Computed values

Crystal & Space group & System & experiment & Functional & Remark & Result \\
\hline
KTe (dipotassium ditelluride) & P-62m & at 0.5 gigapascals & KTe (P-62m) at ambient pressure: a = 9.664, c = 6.478 Å (diffraction) & r2SCAN & doubtful: differences from other cells or methods may come from unequal k-meshes, smearings or other settings & c-axis lattice parameter 6.421 Å; ρ$_{calc}$ 3.323 g/cm3; ⟨d$_{NN}$⟩ 3.178 Å \\
ZnSc$_{4}$As$_{4}$S & R3m & -0.5% strain applied along the [11-20] axis & - & r2SCAN & - & c-axis lattice parameter 52.45 Å; ρ$_{calc}$ 3.588 g/cm3; ⟨d$_{NN}$⟩ 2.541 Å; smallest first-neighbour distance of arsenic 2.398 Å; longest As–neighbour distance in the first coordination sphere 2.658 Å; strain averaged over the two transverse directions 0.189 % \\
Li$_{4}$Sr$_{4}$Bi$_{3}$Sb & I4mm & +1.5% strain applied along the [100] axis & - & HSE06 & - & c-axis lattice parameter 14.90 Å; ρ$_{calc}$ 5.364 g/cm3; ⟨d$_{NN}$⟩ 3.070 Å; smallest first-neighbour distance of antimony 2.896 Å; longest Sb–neighbour distance in the first coordination sphere 2.896 Å; strain averaged over the two transverse directions -0.378 % \\
Lu2WMo & P4mm & -3% biaxial strain in the (100) plane & - & r2SCAN & - & c-axis lattice parameter 7.771 Å; ρ$_{calc}$ 12.71 g/cm3; ⟨d$_{NN}$⟩ 2.817 Å; smallest first-neighbour distance of lutetium 2.949 Å; longest Lu–neighbour distance in the first coordination sphere 3.533 Å; ε$_{zz}$ (z normal to the (100) plane) 1.390 % \\
AuRhO$_{2}$ & P6$_{3}$/mmc & - & - & r2SCAN & doubtful & c-axis lattice parameter 12.25 Å \\
Mn5Ga2Ge & I-4m2 & +2% biaxial strain in the (001) plane & - & PBEsol & not the ground state; doubtful: the cells may be in different spin or electronic states, so their differences needn't come from the stated change & c-axis lattice parameter 13.85 Å; ρ$_{calc}$ 8.139 g/cm3; ⟨d$_{NN}$⟩ 2.548 Å; smallest first-neighbour distance of manganese 2.536 Å; longest Mn–neighbour distance in the first coordination sphere 2.678 Å; ε$_{zz}$ (z normal to the (001) plane) -2.092 % \\
CuNiO2 & I4122 & +3% biaxial strain in the (100) plane & - & r2SCAN & - & c-axis lattice parameter 10.37 Å; ρ$_{calc}$ 6.227 g/cm3; ⟨d$_{NN}$⟩ 1.901 Å; smallest first-neighbour distance of oxygen 1.886 Å; longest O–neighbour distance in the first coordination sphere 1.946 Å; ε$_{zz}$ (z normal to the (100) plane) -4.789 % \\
MnRu2Ga & R-3m & +1.5% biaxial strain in the (10-10) plane & - & r2SCAN & - & c-axis lattice parameter 10.46 Å; ρ$_{calc}$ 10.05 g/cm3; ⟨d$_{NN}$⟩ 2.571 Å; smallest first-neighbour distance of gallium 2.571 Å; longest Ga–neighbour distance in the first coordination sphere 2.614 Å; ε$_{zz}$ (z normal to the (10-10) plane) -0.902 % \\
Ta2Si & I4/mcm & -0.8% uniaxial strain along [100] & unstrained Ta2Si (I4/mcm): density = 13.54 g/cm³ (X-ray); unstrained Ta2Si (tetragonal, I4/mcm): c = 5.039 Å & r2SCAN & - & c-axis lattice parameter 5.055 Å; ρ$_{calc}$ 13.52 g/cm3; ⟨d$_{NN}$⟩ 2.593 Å; smallest first-neighbour distance of tantalum 2.626 Å; longest Ta–neighbour distance in the first coordination sphere 3.275 Å; strain averaged over the two transverse directions 0.265 % \\
Ta$_{4}$N$_{5}$ & I4/m & -4.5% strain applied along the [100] axis & unstrained Ta4N5 (I4/m): a = 6.835, c = 4.272 Å & r2SCAN & - & c-axis lattice parameter 4.302 Å; ρ$_{calc}$ 13.41 g/cm3; ⟨d$_{NN}$⟩ 2.086 Å; smallest first-neighbour distance of tantalum 2.021 Å; longest Ta–neighbour distance in the first coordination sphere 2.201 Å; strain averaged over the two transverse directions 0.972 % \\
carbon dioxide-III & Cmce & - & - & HSE06+D3 & doubtful: two programs disagree under rev-vdW-DF2 & c-axis lattice parameter 6.561 Å \\
La2YO2 & I4/mmm & +3.6% uniaxial strain along [100] & - & r2SCAN & - & c-axis lattice parameter 17.77 Å; ρ$_{calc}$ 4.415 g/cm3; ⟨d$_{NN}$⟩ 2.687 Å; smallest first-neighbour distance of yttrium 4.022 Å; longest Y–neighbour distance in the first coordination sphere 4.359 Å; strain averaged over the two transverse directions -0.875 % \\
Ga6AlAs6Sb & R3m & +3% biaxial strain in the (11-20) plane & - & r2SCAN & - & c-axis lattice parameter 71.66 Å; ρ$_{calc}$ 4.881 g/cm3; ⟨d$_{NN}$⟩ 2.499 Å; smallest first-neighbour distance of gallium 2.492 Å; longest Ga–neighbour distance in the first coordination sphere 2.720 Å; ε$_{zz}$ (z normal to the (11-20) plane) -1.377 % \\
L11 PtCu & R-3m & +0.8% biaxial strain in the (10-10) plane & unstrained PtCu (L1_1 (rhombohedral, ordered), R-3m): a = 2.7, c = 12.9 Å; unstrained PtCu (rhombohedral mineral, R-3m): density = 15.63 g/cm³ (calculated from X-ray cell) & r2SCAN & - & c-axis lattice parameter 12.91 Å; ρ$_{calc}$ 15.59 g/cm3; ⟨d$_{NN}$⟩ 2.663 Å; smallest first-neighbour distance of platinum 2.663 Å; longest Pt–neighbour distance in the first coordination sphere 2.739 Å; ε$_{zz}$ (z normal to the (10-10) plane) -0.675 % \\
V3As2 & P4/m & -1.5% biaxial strain in the (110) plane & unstrained V3As2 (P4/m): a = 9.413, c = 3.336 Å (single crystal, X-ray diffraction) & PBEsol & - & c-axis lattice parameter 3.201 Å; ρ$_{calc}$ 7.260 g/cm3; ⟨d$_{NN}$⟩ 2.436 Å; smallest first-neighbour distance of arsenic 2.383 Å; longest As–neighbour distance in the first coordination sphere 2.706 Å; ε$_{zz}$ (z normal to the (110) plane) 1.149 % \\
Co$_{2}$NiAl$_{5}$ & I4mm & -2.4% strain applied along the [100] axis & - & r2SCAN & - & c-axis lattice parameter 12.85 Å; ρ$_{calc}$ 5.240 g/cm3; ⟨d$_{NN}$⟩ 2.478 Å; smallest first-neighbour distance of cobalt 2.430 Å; longest Co–neighbour distance in the first coordination sphere 3.268 Å; strain averaged over the two transverse directions 1.248 % \\
LiGeP & P6$_{3}$mc & - & - & r2SCAN & doubtful & c-axis lattice parameter 10.10 Å \\
chalcopyrite copper aluminum ditelluride & - & -1.6% strain applied along the [100] axis & unstrained CuAlTe2 (chalcopyrite, I-42d): a = 5.976, c = 11.8 Å (298 K), density = 5.47 g/cm³ (298 K) & HSE06 & - & c-axis lattice parameter 12.08 Å; ρ$_{calc}$ 5.216 g/cm3; ⟨d$_{NN}$⟩ 2.607 Å; smallest first-neighbour distance of copper 2.599 Å; longest Cu–neighbour distance in the first coordination sphere 2.601 Å; strain averaged over the two transverse directions 0.637 % \\